[r2SCAN] ordered CdS0.25Se0.25Te0.5 [P-42m]: electron band mass = 0.10 m0
[PBEsol] dolomite-type MgB2SnO6: volume per atom = 9.6 A^3/atom [experiment: volume = 9.55 Å³/atom (diffraction)]
[PET-OMat-S+D3(BJ) (machine-learned potential)] rutile ZnF2 [P42/mnm]: frequency of the lowest Γ-point optical mode (negative values denote imaginary frequencies) = -34.52 cm⁻¹
[HSE06@PBE] SnSi3Ge4 [I-42m], +1.2% shear strain between [001] and [110]: computed VBM–CBM gap = 0.95 eV
[PBE] MnPd3 [Pm-3m], on the lattice of MnNi3: electronic density of states near the Fermi level (within about 0.2 eV) = 0.962 states/eV per atom, DOS spin polarization near EF = 41.49 %, VRH shear modulus G = 157.7 GPa, Hill-averaged Young's modulus = 432.0 GPa, elastic constant C11 = 659.9 GPa, elastic constant C12 = 500.1 GPa
[PBEsol] ordered Ba0.5Ca0.5TiO3 [P4/mmm], uniaxial strain ε = +1% along [110]: computed VBM–CBM gap = 1.78 eV
[PBE] CaCdZn10 [P6/mmm], +3.6% uniaxial strain along [11-20], other dimensions held (remark: doubtful): strain energy Es = 3.513 meV per atom
[PBE] LaZr3Si4 [Pm], ε_biax = -2.25% in the (001) plane, all other strains zero: electronic density of states near the Fermi level (within about 0.2 eV) = 0.437 states/eV per atom, strain energy Es = 17.56 meV per atom, avg. in-plane stress (+ = tension) = -6.678 GPa
[HSE06] MoSTe [P-3m1]: computed VBM–CBM gap = 0.43 eV
[r2SCAN] Cd2ZnSSe2 [Cm], (100) plane strained biaxially by +2%: strain energy Es = 4.506 meV per atom, avg. in-plane stress (+ = tension) = 1.486 GPa
[PBEsol] WPO5 [P4/nmm] (remark: doubtful): electronic density of states near the Fermi level (within about 0.4 eV) = 0.375 states/eV per atom
[PBEsol] BaPbSn2O6 [Pmm2]: formation energy per atom = -1.93 eV atom⁻¹
[PBE] GaAl3O6 [Pm]: computed VBM–CBM gap = 3.15 eV [experiment: GaAl3O6 (alloy, R-3c): band gap = 7.88 eV (film, XPS energy-loss onset)]
[SevenNet-l3i5+D3(BJ) (machine-learned potential)] ordered Mg0.5Zn0.5O [C2/c]: formation energy per atom = -2.10 eV atom⁻¹
[PBE] ordered ZnSe0.5S0.5 [P3m1]: volume per atom = 21.9 A^3/atom
[PET-OMAD-S (machine-learned potential)] ordered Ga0.5Al0.5P [R3m]: volume per atom = 20.3 A^3/atom
[PBEsol] ordered Ge0.4Si0.6C [P3m1], (0001) plane strained biaxially by +1.5%: computed minimum direct band gap = 3.093 eV
[PBE] Ti2Ir3Pt3B2 [P4mm], external pressure of 3 GPa: electronic density of states near the Fermi level (within about 0.2 eV) = 0.500 states/eV per atom
[PBE+D3(BJ)] Si3C [R3m], -4.5% uniaxial strain along [1-100]: electronic density of states near the Fermi level (within about 0.2 eV) = 0.222 states/eV per atom, Fermi-surface average of vF = 7.831 10⁵ m/s
[r2SCAN] TaNbRu5Pt [Pmm2]: electronic density of states near the Fermi level (within about 0.2 eV) = 0.911 states/eV per atom
[SCAN] Pb3HgVP4 [P-43m], at 6 GPa (remark: doubtful): electronic density of states near the Fermi level (within about 0.2 eV) = 0.448 states/eV per atom
[AM05] ZrSiO4 [P2] (remark: doubtful: it includes the strain energy of another functional's geometry): formation energy per atom = -2.92 eV atom⁻¹ [experiment: ZrSiO4 (zircon, I41/amd): formation enthalpy = -2035.5 kJ/mol (298 K, drop solution calorimetry)]
[PBEsol] zinc blende Si0.5Ge0.5: volume per atom = 21.4 A^3/atom
[EAM (force field)] CoCu3 [Pm-3m]: volume per atom = 11.6 A^3/atom